First-principles data

Compound; Space group; expt.; Functional; Result
Ho2SiO4Se; Pbcm; -; HSE; "electronic permittivity 4.60; refractive index 2.14; birefringence 0.023; reflectance below the gap 0.132; electronic polarisability 14.4 Å³ per formula unit"
monoclinic Sr2P2Se6; P2_1/c, No. 14; -; HSE; "electronic permittivity 5.57; refractive index 2.36; birefringence 0.053; reflectance below the gap 0.164; electronic polarisability 38.4 Å³ per formula unit"
orthorhombic SrGeOS; Pbcm, No. 57; -; HSE; "electronic permittivity 4.48; refractive index 2.12; birefringence 0.031; reflectance below the gap 0.128; electronic polarisability 11.2 Å³ per formula unit"
monoclinic CaSc2Te4; P2/m, No. 10; -; r²SCAN and r²SCAN+rVV10; "electronic permittivity 8.91; ionic permittivity 8.76; refractive index 2.98; birefringence 0.543; reflectance below the gap 0.248; electronic polarisability 37.7 Å³ per formula unit"
rhombohedral NaTbS2; R-3m, No. 166; -; r²SCAN; "electronic permittivity 4.83; ionic permittivity 8.12; refractive index 2.20; birefringence 0.274; reflectance below the gap 0.140; electronic polarisability 12.2 Å³ per formula unit"
monoclinic Sr2(SO3)(SO4); Cm, No. 8; -; r²SCAN; "electronic permittivity 2.63; ionic permittivity 4.13; refractive index 1.62; birefringence 0.064; reflectance below the gap 0.056; electronic polarisability 13.8 Å³ per formula unit"
FeCr2S4; C2/m; FeCr2S4 (cubic spinel, Fd-3m): electronic permittivity 11.5 (single crystal, fit to infrared reflectivity); HSE; "electronic permittivity 8.90; refractive index 2.98; birefringence 0.227; reflectance below the gap 0.248; electronic polarisability 20.4 Å³ per formula unit"
monoclinic SiAsS3; C2/m, No. 12; -; HSE; "electronic permittivity 6.96; refractive index 2.64; birefringence 0.873; reflectance below the gap 0.203; electronic polarisability 17.7 Å³ per formula unit"
Rb2S2; Immm; -; HSE; "electronic permittivity 2.72; refractive index 1.65; birefringence 0.098; reflectance below the gap 0.060; electronic polarisability 12.6 Å³ per formula unit"
tetragonal LaVO4; I4_1/a, No. 88; -; HSE; "electronic permittivity 4.22; refractive index 2.05; birefringence 0.058; reflectance below the gap 0.119; electronic polarisability 9.97 Å³ per formula unit"
orthorhombic MnAl2TeO8; Cmmm, No. 65; -; r²SCAN+U and HSE06; "electronic permittivity 4.45; ionic permittivity 8.10; refractive index 2.11; birefringence 0.307; reflectance below the gap 0.127; electronic polarisability 14.7 Å³ per formula unit"
K2AgVSe4; Fddd; -; HSE; "electronic permittivity 5.16; refractive index 2.27; birefringence 0.302; reflectance below the gap 0.151; electronic polarisability 31.0 Å³ per formula unit"
orthorhombic Sr3(BO3)2; Pnnm, No. 58; -; r²SCAN; "electronic permittivity 2.82; ionic permittivity 5.48; refractive index 1.68; birefringence 0.022; reflectance below the gap 0.064; electronic polarisability 14.4 Å³ per formula unit"
Bi3InSe6; Cmc21; -; HSE; "electronic permittivity 14.0; refractive index 3.74; birefringence 0.247; reflectance below the gap 0.334; electronic polarisability 55.3 Å³ per formula unit"
orthorhombic CaGaO(BO3); Ccc2, No. 37; -; HSE; "electronic permittivity 2.61; refractive index 1.61; birefringence 0.060; reflectance below the gap 0.055; electronic polarisability 7.82 Å³ per formula unit"
orthorhombic Sr3BCNCl2; Pnma, No. 62; -; r²SCAN; "electronic permittivity 3.92; ionic permittivity 5.81; refractive index 1.98; birefringence 0.206; reflectance below the gap 0.108; electronic polarisability 20.5 Å³ per formula unit"